Calculated properties

| formula | space group | system | functional | remark | highest-frequency Γ mode without LO–TO splitting [cm-1] | experiment |
|---|---|---|---|---|---|---|
| ordered CaGa1.5Al0.5 | Cm | - | GGA-PBEsol | without LO-TO splitting | 291 | - |
| CsMgBeI5 | P1 | - | GGA-PBEsol | without LO-TO splitting | 482 | - |
| Ni3RhLu2 | R-3m | - | GGA-PBEsol | without LO-TO splitting | 296 | - |
| YSH | P6_3/mmc | ε_biax = +2% in the (11-20) plane, all other strains zero | GGA-PBEsol | without LO-TO splitting | 1196 | - |
| wurtzite gallium monoarsenide | - | -1.5% (11-20) biaxial strain | GGA-PBEsol | without LO-TO splitting | 276 | GaAs (P63mc): highest zone-centre phonon 267 cm⁻¹ (nanostructure, Raman scattering at room temperature) |
| 4H-metallic silver | P6_3/mmc | -1% (0001) biaxial strain | optB88-vdW | without LO-TO splitting | 182 | - |
| YNiHgGe2 | I-4m2 | +0.75% biaxial strain in the (001) plane | r²SCAN | without LO-TO splitting | 272 | - |
| AgLuSeTe | R-3m | - | GGA-PBEsol | without LO-TO splitting | 185 | - |
| Hf2SbS | R3m | - | GGA-PBEsol | without LO-TO splitting | 346 | - |
| ordered MgS0.25Se0.75 | Pm-3m | at 3 GPa | r²SCAN | without LO-TO splitting | 262 | - |
| Sr2ZnCdO2Te2 | Cm | - | GGA-PBEsol | without LO-TO splitting | 484 | - |
| Al2TeSe4 | I4/m | -1% biaxial strain in the (001) plane | GGA-PBEsol | without LO-TO splitting | 402 | - |